| Formula | Space group | System | observed | Theory | Volume [Å³ per atom] |
|---|---|---|---|---|---|
| NF<sub>3</sub> (trifluoramine) | P2<sub>1</sub>3 | - | - | HSE06+D3 | 16.9 |
| GaSiSe3 | R-3 | - | - | rev-vdW-DF2 | 23.1 |
| Al<sub>4</sub>Co<sub>4</sub>Fe<sub>4</sub>GaSi<sub>3</sub> | P-43m | - | - | r2SCAN | 10.8 |
| SiB2O5 | P212121 | - | - | r2SCAN | 9.7 |
| Ga<sub>2</sub>MoSnTa<sub>8</sub> | P4<sub>2</sub>/mmc | - | - | r2SCAN | 17.4 |
| BiTe | P-3m1 | - | volume 33.94 Å³/atom (diffraction) | r2SCAN+rVV10 | 34.9 |
| MgBr<sub>2</sub>·6H<sub>2</sub>O | C2/m | - | - | r2SCAN+rVV10 | 10.6 |
| Cu<sub>2</sub>Te<sub>4</sub>W | I-42m | - | - | r2SCAN | 29.3 |
| CS<sub>2</sub>Si<sub>2</sub> | I-4m2 | - | - | r2SCAN+D4 | 16.4 |
| ZrTe | P-6m2 | - | volume 23.68 Å³/atom (diffraction) | r2SCAN+rVV10 | 24.0 |
| Rb2Ge2O3 | R-3m | - | - | r2SCAN+rVV10 | 20.0 |
| O<sub>9</sub>SnV<sub>4</sub> | P4/n | - | - | r2SCAN+U | 12.3 |
| Nb6RhAl | Pm-3 | - | - | r2SCAN | 17.2 |
| As<sub>2</sub>Ba<sub>2</sub>BrLa | P-3m1 | - | - | HSE06 | 35.3 |
| ClPPtS | Pc | - | - | r2SCAN | 23.4 |
| Ga<sub>2</sub>InN<sub>8</sub>Ta<sub>3</sub> | P4<sub>3</sub>32 | no spin | - | r2SCANh | 11.8 |
| C<sub>3</sub>N<sub>3</sub>Nb<sub>4</sub>Sc<sub>2</sub> | P-3m1 | - | - | r2SCAN | 11.2 |
| Mg(BF<sub>4</sub>)<sub>2</sub> (magnesium fluoroborate) | P-3m1 | - | - | r2SCAN | 11.6 |
| Co<sub>2</sub>FeMg | Fm-3m | - | - | r2SCAN | 12.2 |
| ThCoSi | P63/mmc | - | - | r2SCAN | 19.3 |
| AsO<sub>3</sub>Y | P2<sub>1</sub>/c | - | - | r2SCAN | 13.3 |
| GeO<sub>8</sub>Ti<sub>3</sub> | P-4m2 | - | - | r2SCAN+U | 11.2 |
| β-titanous chloride | - | - | volume 24.77 Å³/atom (diffraction) | r2SCAN+U+rVV10 | 24.5 |
| ordered Ge<sub>0.75</sub>Si<sub>0.25</sub> | P3m1 | - | - | r2SCAN | 22.0 |